Calculations on Ru2CuAl6 (P-3m1) with HSE06 hybrid DFT yield an enthalpy of formation of -0.3 eV/atom.

With OFR2, we obtain for TiIr4Al5 (P4/mmm) an enthalpy of formation of -0.9 eV/atom.

With r2SCAN meta-GGA, we obtain for Ta3Si4 (I4/mmm) an enthalpy of formation of -0.3 eV/atom.

Calculations on ordered Ga0.2Al0.8N (Immm) with DFT (PBEsol) yield an enthalpy of formation of -1.2 eV/atom.

With HSE06 hybrid DFT, we obtain for LaCo (R-3m) an enthalpy of formation of 0.3 eV/atom.

With r2SCAN meta-GGA, we obtain for Tl2O2ClI (Pmm2) (remark: doubtful: it includes the strain energy of another functional's geometry) an enthalpy of formation of -0.7 eV/atom.

With vdW-DF2, we obtain for Mg2Pt3Zn3 (Amm2) (remark: doubtful: this method may have relaxed the cell to another structure than the given one) an enthalpy of formation of -0.6 eV/atom.

With DFT-LDA, we obtain for rhombohedral yttrium oxide chloride an enthalpy of formation of -3.7 eV/atom. Measurements on YOCl (P4/nmm) find a formation enthalpy of -1005 kJ/mol (powder, 298 K, solution calorimetry in 4 N HCl).

With optB86b-vdW, we obtain for As2STeSe (P2/m) (remark: doubtful: it includes the strain energy of another functional's geometry) an enthalpy of formation of -0.1 eV/atom.

With DFT (PBEsol), we obtain for BeZn3Te4 (P3m1) an enthalpy of formation of -0.4 eV/atom.

With DFT-LDA, we obtain for KTlSeS (Ima2) an enthalpy of formation of -0.7 eV/atom.

Calculations on GeNbSi2C3Sn (Cm) with r2SCAN meta-GGA yield an enthalpy of formation of 0.3 eV/atom.

With r2SCAN+rVV10, we obtain for TiPdAl (P63/mmc) an enthalpy of formation of -0.7 eV/atom.

With r2SCAN meta-GGA, we obtain for TaV2SiC4 (P3m1) an enthalpy of formation of -0.1 eV/atom.

Calculations on Cu2C4N2H4IBr (P1) with r2SCAN+D3(BJ) yield an enthalpy of formation of -0.1 eV/atom.

With r2SCAN meta-GGA, we obtain for MoF3 (molybdenum(III) fluoride) (R-3c) (remark: not the ground state) an enthalpy of formation of -2.6 eV/atom.

With MS-B86bl, we obtain for TaV3P2 (I4mm) an enthalpy of formation of -0.7 eV/atom.

Calculations on Ca2Si3O8 (C2/m) with r2SCAN meta-GGA yield an enthalpy of formation of -3.1 eV/atom.

Calculations on HfPd2Te6 (R-3) with DFT-LDA yield an enthalpy of formation of -0.4 eV/atom.

With r2SCAN+rVV10, we obtain for VAu (P4/nmm) (remark: doubtful: it includes the strain energy of another functional's geometry) an enthalpy of formation of -0.1 eV/atom.

Calculations on stannite CZGeSe with PET-MAD-S 1.6 (machine-learned potential) yield an enthalpy of formation of -0.4 eV/atom.

With r2SCAN meta-GGA, we obtain for PbPtWO6 (P312) an enthalpy of formation of -1.5 eV/atom.

Calculations on WTi5C4Si2 (P3m1) with SevenNet-l3i5 (machine-learned potential) yield an enthalpy of formation of -0.8 eV/atom.

With DFT-LDA, we obtain for CuAsS2 (Pnma) (remark: doubtful: it includes the strain energy of another functional's geometry) an enthalpy of formation of -0.3 eV/atom.

With DFT-LDA, we obtain for Ca2Zn3O5 (R3m) an enthalpy of formation of -2.1 eV/atom.

Calculations on AuLiCu2 (P4/mmm) with HSE06 hybrid DFT yield an enthalpy of formation of -0.2 eV/atom.

Calculations on MgYIr4 (F-43m) with mBEEF yield an enthalpy of formation of -0.6 eV/atom.

Calculations on K2In2Si3GeO12 (P1) with HSE06 hybrid DFT yield an enthalpy of formation of -2.3 eV/atom.

With r2SCAN meta-GGA, we obtain for InGaAl2N4 (P3m1) an enthalpy of formation of -0.9 eV/atom.

With DFT-LDA, we obtain for wakefieldite (yttrium vanadate) an enthalpy of formation of -3.4 eV/atom.

With optB88-vdW, we obtain for Pt3Pd6TlCd2 (C2/m) (remark: doubtful: it includes the strain energy of another functional's geometry) an enthalpy of formation of -0.2 eV/atom.

With DFT-LDA, we obtain for GaAl5P3Sb3 (Pmm2) (remark: doubtful: it includes the strain energy of another functional's geometry) an enthalpy of formation of -0.3 eV/atom.